DFT results

When SiC (P63mc) is measured, the volume is 10.36 Å³/atom (6-layer polytype, diffraction). With vdW-DF-cx, we obtain for 6H-SiC [P63mc] (P63mc configuration 2 prior to optimization) an average volume per atom of 11 Å^3/atom.

With DFT (PBE), we obtain for PdTe2 [Pa-3] (at a pressure of 1 GPa) (remark: without LO-TO splitting) a highest Γ-point phonon frequency of 148 cm^-1.

With CHGNet 0.3.0 (machine-learned potential), we obtain for AlCoLa2O6 [P4/mmm] a shear modulus (VRH average) of 70.04 GPa, a Hill Young's modulus E_H of 180.8 GPa, a second-order elastic constant C11 of 224.4 GPa, a second-order elastic constant C12 of 117.8 GPa, a second-order elastic constant C13 of 104.4 GPa and a second-order elastic constant C33 of 199.2 GPa.

Calculations on Ta2Nb3N5 [C2/m] (at 4 GPa) with DFT (PBEsol) yield a DOS within ~0.2 eV of E_F of 0.394 states/eV per atom.

Calculations on CrMgO4 [I41/amd] with DFT (PBEsol) yield a lowest zone-centre optic mode frequency (negative when imaginary) of 68.19 cm^-1, an average electronic part of the relative permittivity of 4.190 and a mean long-wavelength refractive index of 2.047.

In the lab, W (Im-3m) shows a volume of 15.85 Å³/atom (298 K, diffraction). With DFT (PBE), we obtain for bcc W an average volume per atom of 16 Å^3/atom.

Calculations on Ni2OSBr2 [Pmm2] with rev-vdW-DF2 yield a magnetization M of 0.1 μ_B/atom.

With PET-OMat-S (machine-learned potential), we obtain for Al2LuLaO6 [I-42m] (+2.4% (100) biaxial strain) an average volume per atom of 11 Å^3/atom.

Calculations on HfTi3Si4 [Pmmm] (+4.5% shear strain between [001] and [100]) with PW91 yield a DOS within ~0.2 eV of E_F of 0.554 states/eV per atom.

With r2SCAN meta-GGA, we obtain for NbGa2SbO8 [Cm] (remark: doubtful) a directionally averaged hole effective mass (harmonic mean) of 6.734 mₑ.

Calculations on TiSi3C4 [P3m1] with DFT (PBEsol) yield a conduction-band effective mass of 0.44 mₑ.

With PET-OMAD-S (machine-learned potential), we obtain for SnCdSiGeO7 [P1] (ε_[010] = +1.2%, uniaxial) a strain energy per atom of 0.700 meV per atom and a uniaxial stress (+ tensile, − compressive) of 1.501 GPa.

Calculations on ZnCd2MgS4 [P3m1] with DFT (PBEsol) yield an ε_s of 9.

With DFT (PBE), we obtain for Sn3N2P2 [Pm] a formation energy per atom of 0.3 eV/atom.

Experimentally, MnLaO3 (orthorhombic perovskite, O' phase, Pnma) has a = 5.538, b = 5.748, c = 7.695 Å (300 K, Pbnm setting, diffraction characterization, on the paper's own axes). Experimentally, unstrained MnLaO3 (Pnma) has a density of 6.57 g/cm³. With r2SCAN meta-GGA, we obtain for orthorhombic perovskite MnLaO3 (+1.6% (001) biaxial strain) a lattice parameter along the a axis of 5.627 Å, a lattice parameter b of 7.965 Å, a lattice parameter c of 5.459 Å, a D_calc of 6.566 g/cm^3, a mean nearest-neighbor separation of 2.081 Å and a shortest La–neighbor distance in the first coordination shell of 2.420 Å.

With GFN1-xTB (tight binding), we obtain for a sheet of WMoSe4 (+1.5% uniaxial strain along a shortest lattice vector) a directionally averaged hole effective mass (harmonic mean) of 0.950 mₑ, a strain energy per atom of 1.941 meV per atom and a 2D uniaxial stress σ (positive in tension) of 1.275 N/m.